Q: What does PBEsol give for platinum lead silicide (Pt2PbSi2) (P6_3/mmc)?
A: The volume is 18 Å³ per atom.

Q: What does PET-OMAD-S (machine-learned potential) give for PbN3Br (P2_1/m)?
A: The energy of formation is -0.1 eV per atom.

Q: What does PBEsol give for LiCa5Cd5Sn (Imm2)?
A: The density of states within about 0.4 eV of the Fermi level is 0.539 states/eV per atom.

Task: estimate the rVV10 result for HfV2SnS8 (P2/m).
Answer: net moment 0.1 μB per atom

Q: What does PET-MAD-S 1.6+D3(BJ) (machine-learned potential) give for indium selenide (InSe) (C2/m) ((100) biaxial strain, ε = -1.5%) (remark: doubtful: it relaxed to a cell whose proportions differ from the given one's by over 8%)?
A: The energy relative to the unstrained cell is 2.279 meV/atom and the mean in-plane stress, positive in tension is -0.900 GPa.

Task: estimate the MS0 result for CuMo8 (I4/mmm).
Answer: volume 15 Å³ per atom

Task: estimate the LDA result for ZrSiO4 (R-3m).
Answer: volume 9 Å³ per atom
Experimentally, ZrSiO4 (I41/amd) has a volume of 10.91 Å³/atom (diffraction).

Task: estimate the HSE06+D3(BJ) result for SnCl2O3S2 (P3_121).
Answer: calculated band gap 1.6 eV

Q: What does HSE12 give for ordered InAs0.875Sb0.125 (P-4m2)?
A: The calculated smallest direct gap is 0.558 eV and the hole mass (harmonic mean over directions) is 0.080 m_e.

Task: estimate the SevenNet-l3i5 (machine-learned potential) result for La2CoIn8 (P4/mmm).
Answer: volume 25 Å³ per atom

Task: estimate the HSE06 result for Ag2RaSiS4 (I222) ([010]–[001] shear strain: +2.4%).
Answer: mean distance to the nearest neighbour 2.373 Å, shortest distance from Ag to its first shell of neighbours 2.524 Å and longest distance from Ag to its first shell of neighbours 2.526 Å

Q: What does r²SCAN give for Ga4As3N (Pm-3m)?
A: The energy of formation is 0.3 eV per atom.

Q: What does MACE-MPA-0 (machine-learned potential) give for Zr2W2Se3Te5 (P3m1) (remark: doubtful: it includes the strain energy of another functional's geometry)?
A: The energy of formation is -0.6 eV per atom.

Q: What does PET-OMat-S (machine-learned potential) give for SnPb2SSe2 (Imm2) (remark: without LO-TO splitting)?
A: The top optical phonon is 163 cm⁻¹.

Q: What does EV93 give for NbInP2O8 (C2/m) (at p = 9 GPa) (remark: doubtful: the result may have an error that comes from the set-up or the analysis)?
A: The reflectance at 589 nm is 6.360 %, the refractive index at 589 nm is 1.670 and the extinction coefficient at 589 nm is 0.071.

Task: estimate the r2SCAN+rVV10 result for AsSeBr (P3m1).
Answer: mean electron mass 0.43 electron masses

Task: estimate the MACE-MPA-0 (machine-learned potential) result for IrCo2AgAl4 (R-3m).
Answer: elastic constant C44 48.34 GPa, Poisson's ratio (Hill average) 0.341, longitudinal speed of sound in a polycrystal 5.406 km/s, transverse speed of sound in a polycrystal 2.654 km/s and elastic Debye temperature 374.5 K

Q: What does OFR2 give for Au2CuSn (Fm-3m) (at 4 GPa)?
A: The density of states within about 0.2 eV of the Fermi level is 0.262 states/eV per atom and the mean Fermi velocity is 9.570 10⁵ m/s.

Task: estimate the LAK result for Ca2Ir3As4 (P4mm).
Answer: density of states within about 0.2 eV of the Fermi level 0.334 states/eV per atom

Q: What does r²SCAN give for intermetallic Ti6CoPt (I4/mmm) ((001) biaxial strain, ε = -2%)?
A: The lattice constant a is 4.246 Å, the lattice constant c is 13.65 Å, the density is 7.305 g/cm³, the mean distance to the nearest neighbour is 2.683 Å, the shortest distance from Co to its first shell of neighbours is 2.647 Å and the longest distance from Co to its first shell of neighbours is 2.647 Å.

Q: What does r²SCAN give for ScSi2 (C2/m)?
A: The energy of formation is -0.3 eV per atom.

Q: What does PET-OMat-S (machine-learned potential) give for Fe2HfYCGe2 (Cm)?
A: The volume is 15 Å³ per atom.

Q: What does SevenNet-l3i5 (machine-learned potential) give for lanthanum iron aluminum oxide (LaFe2AlO6) (P4/mmm)?
A: The volume is 12 Å³ per atom.

Q: What does PBEsol give for Cd2Mg2Cs4Sb3P (Fmm2) (at p = 1.5 GPa) (remark: doubtful: the gap is so narrow that the bands may be inverted)?
A: The mean electron mass is 0.21 electron masses.